Simulation summary

Within r2SCAN+rVV10, SnGeTe2 in #160 is found to have a volume of 31.2 Å³ per atom. Ir2Ni5Pt7Ag2 in #121 was studied in DFT (PBEsol), where its volume equals 13.7 Å³ per atom. Within DFT (LDA), Sc4CSe3 in #65 is found to have a volume of 17.5 Å³ per atom. Cu2SnSeTe2 in Cmc21 was studied in PBEsol+D3, where its volume equals 25.4 Å³ per atom. ZrSe in #109 was studied in SevenNet-0+D3(BJ) (machine-learned potential), where its volume equals 19.7 Å³ per atom. Within hybrid DFT (HSE06), Li2Ga2Se3S in C2 is found to have a volume of 22.5 Å³ per atom. SrLa2Cu4Ag2 in #38 was studied in DFT (r2SCAN), where its volume equals 22.6 Å³ per atom. Hf5ScRu4Ga2 in #139 was studied in DFT (r2SCAN), where its volume equals 17.2 Å³ per atom. Within hybrid DFT (HSE06), LaAgF4 in #123 is found to have a volume of 16.3 Å³ per atom. Within SevenNet-l3i5 (machine-learned potential), filled skutterudite YRu4P12 is found to have a volume of 15.5 Å³ per atom. Zn3Hg5Se4Te4 in #8 was studied in DFT (PBEsol), where its volume equals 29.1 Å³ per atom. Sc4MgZnGa2 in #123 was studied in DFT (r2SCAN), where its volume equals 19.4 Å³ per atom. barium nickel fluoride in #36 was studied in DFT (PBEsol), where its volume equals 14.4 Å³ per atom. In the lab, it shows a volume of 14.59 Å³/atom (296 K, diffraction). Within DFT (PBEsol), Li3Hg2In3Se3S5 in #1 is found to have a volume of 24.3 Å³ per atom. Within DFT (r2SCAN), Sc5FeZn4 in #123 is found to have a volume of 17.7 Å³ per atom. Within PET-OMAD-S (machine-learned potential), In8Se in #139 is found to have a volume of 25.4 Å³ per atom.